DFT results

| Crystal | Space group | Theory | Result | experimental value |
|---|---|---|---|---|
| NaYCl4 | Imma | DFT-HSE06 | calculated energy gap 5.66 eV | - |
| MnOF | P4₁2₁2, tetragonal | r²SCAN+U | decomposition energy (negative if stable) 17 meV atom⁻¹ | - |
| Mn₅Co₃N (manganese cobalt nitride) | P4/mmm, tetragonal | DFT-r2SCAN | volumetric mass density 7.50 g/cm³; cohesive energy per atom 4.16 eV/atom; DOS at E_F 0.54 per eV per atom | - |
| hexacelsian (BaAl₂Si₂O₈) | P-3, trigonal | DFT-HSE06 | calculated energy gap 6.71 eV | - |
| TlTmTe₂ (thallium thulium telluride) | P6₃/mmc, hexagonal | r²SCAN+rVV10 | K_0 37 GPa | - |
| TlAuS₃ (thallium gold sulfide) | C2/c, monoclinic | r²SCAN+rVV10 | total magnetic moment per atom 0.00 μB per atom | - |
| PbSO3 | Pnma | r²SCAN+rVV10 | average volume per atom 14.5 Å^3/atom | PbSO3 (P21/m): volume = 14.77 Å³/atom (diffraction) |
| Li3SbO4 | C2/c | DFT-HSE06 | calculated minimum direct energy gap 5.18 eV | - |